First-principles data

With DFT-HSE06, we obtain for PbCdSSe (P6_3mc) a mean atomic volume of 32.3 A^3/atom.
With HSE12, we obtain for LaNi2Ge2 (lanthanum nickel germanide) (I4/mmm) a mean atomic volume of 17.2 A^3/atom.
With r2SCAN+SOC, we obtain for Y3InN (yttrium indium nitride) (Pm-3m) a mean atomic volume of 22.2 A^3/atom.
Calculations on ordered Cd1.5Zn0.5In (P4/mmm) with DFT-r2SCAN yield a mean atomic volume of 21.9 A^3/atom.
With DFT-PBEsol, we obtain for beta-molybdenum digermanide (I4/mmm) a mean atomic volume of 14.8 A^3/atom. When MoGe2 (Pnma) is measured, the volume is 15.65 Å³/atom (diffraction).
With DFT-r2SCAN, we obtain for the Sr-Pd-Au compound SrPd3Au2 (P6/mmm) a mean atomic volume of 19.7 A^3/atom.
Calculations on CdZn3S3Te (Cm) (ε_[100] = +3%, uniaxial) with WC yield a mean atomic volume of 23.1 A^3/atom.
With PET-OMat-S (machine-learned potential), we obtain for CaRu2GeP (I4mm) a mean atomic volume of 17.3 A^3/atom.
Calculations on Pd3Se2 (palladium selenide) (R32) (2.5 GPa) with HSEsol yield a mean atomic volume of 17.7 A^3/atom.
With DFT-HSE06, we obtain for Pt (platinum) (I4/mmm) a mean atomic volume of 15.3 A^3/atom. In experiments on Pt (Fm-3m), the volume is 15.08 Å³/atom (diffraction).
Calculations on Cd2Zn5S5Te2 (R3m) with PET-OMat-S (machine-learned potential) yield a mean atomic volume of 24.5 A^3/atom.
Calculations on Pb3Sn3S4Se2 (P3m1) (ε_[0001] = +2%, uniaxial) with DFT (LDA) yield a mean atomic volume of 24.8 A^3/atom.
With MACE-MPA-0 (machine-learned potential), we obtain for 3R β-CuCNS (R3m) a mean atomic volume of 17.9 A^3/atom. As measured, CuCNS (Pbca) has a volume of 16.53 Å³/atom (diffraction).
With DFT-r2SCAN, we obtain for Cd4SSeTe2 (I-42m) a mean atomic volume of 31.0 A^3/atom.
Calculations on Be4Si3CN8 (C2) with PET-OMAD-S (machine-learned potential) yield a mean atomic volume of 8.1 A^3/atom.
With PET-MAD-S 1.6 (machine-learned potential), we obtain for the Hf-Pt compound Hf5Pt3 (P-4m2) (ε_[001] = +2%, uniaxial) a mean atomic volume of 18.6 A^3/atom.